| compound | symmetry | system | method | remark | result | experiment |
|---|---|---|---|---|---|---|
| PdTe2 | P-3m1 | - | r2SCAN | - | cell length a 4.070 Å; c 5.221 Å | a = 4.024, c = 5.113 Å (113 K, diffraction) |
| Pb3GeSe4 | Pm | - | HSE06 | - | computed electronic band gap 0.53 eV | - |
| ZrTiSn | P4/nmm | - | PET-OMAD-S (machine-learned potential) | without LO-TO splitting | ω_max(Γ) 269 cm⁻¹ | - |
| BaAuSn3 | I4mm | - | r2SCAN | - | density of states within about 0.4 eV of the Fermi energy 0.286 states/eV per atom | - |
| Ta4WC5 | C2/m | (1 0 0) facet, 13.5 Å thin film | HSE06 | - | density of states within about 0.2 eV of the Fermi energy 0.350 states/eV per atom | - |
| 1T-TaS2 | - | Ta-site Pb, x_Pb = 25% | HISS | - | density of states within about 0.4 eV of the Fermi energy 0.247 states/eV per atom | - |
| ordered Hf0.75Ti0.25P | P3m1 | (11-20) facet, 5.4 Å thin film | PBEsol | - | density of states within about 0.2 eV of the Fermi energy 0.476 states/eV per atom | - |
| RbK2I3 | P-3m1 | neutral antisite Rb on the K sublattice, cell size N_atoms = 24 | r2SCAN | - | mean outward relaxation of the nearest neighbours around the defect 0.069 Å; largest displacement of a host atom 0.070 Å | - |
| KCNSe | Pbcm | (0 1 0) facet, 10.0 Å thin film | PBEsol | - | conduction band minimum below the vacuum level 1.93 eV | - |
| Ta11Ru | Immm | (001) surface, 13.7 Å film | PBEsol | - | workfunction 4.83 eV | - |
| Ta2WTiC4 | I-4m2 | (100) surface, 6.6 Å film | r2SCAN | - | mean nearest-neighbour distance 2.121 Å; slab thickness d between the centres of the outermost atoms 4.625 Å; shortest interatomic distance d_min 1.998 Å | - |
| SiTe | C2 | two-dimensional (2D) nanosheet, 1L | LDA | - | conduction band minimum below the vacuum level 3.73 eV | - |
| CsRbH2Br4 | I422 | - | PBEsol | - | average volume per atom 31.9 Å3/atom | - |
| SrRhCoSi2 | I-4m2 | - | PBEsol | - | wavenumber of the lowest-lying optical phonon at the Brillouin zone centre (negative if imaginary) 150.1 cm⁻¹ | - |
| TbB12 | Fm-3m | - | PBEsol+SOC | - | magnetic moment 0.43 μ_B/atom | - |
| FeNb2Te6 | C2/m | - | rVV10 | - | average volume per atom 27.9 Å3/atom | - |
| Cd3Zn2S3Se2 | Imm2 | (1 0 0) facet, 4.0 Å thin film | r2SCAN | - | ionization potential 5.88 eV | - |
| Mn2Rh3Ge | - | (010) surface slab, thickness ≈ 13 Å, indices referred to the ordered cell | PBEsol | - | magnetic moment 1.42 μ_B/atom | - |
| AgInHfS3 | Cmcm | (010) surface, 7.5 Å film | rMS-RPBEl | doubtful: it includes the strain energy of another functional's geometry | surface formation energy 0.21 J m⁻² | - |
| Li2ZnHfS4 | P-42m | - | r2SCAN | - | average volume per atom 21.5 Å3/atom | - |
| Ti4NbGa3 | I4/mmm | Ge substituting for Ga (14-fold site), 1 in 12 | PBEsol | - | substitution energy E_sub -0.01 eV | - |
| Ga2Al2P3As | Pm | - | HSE06 | - | computed largest eigenvalue gap in the neighborhood of the Fermi level 2.057 eV; computed gap between the highest occupied and lowest unoccupied levels 2.057 eV | - |
| Ba4SrInAl5 | P-6m2 | La substituting for Ba (14-fold site), 1 in 12 | r2SCAN | - | density of states within about 0.4 eV of the Fermi energy 0.608 states/eV per atom | - |
| BaLaTi2O5 | P4/mmm | - | HSE06 | - | density of states within about 0.4 eV of the Fermi energy 0.270 states/eV per atom | - |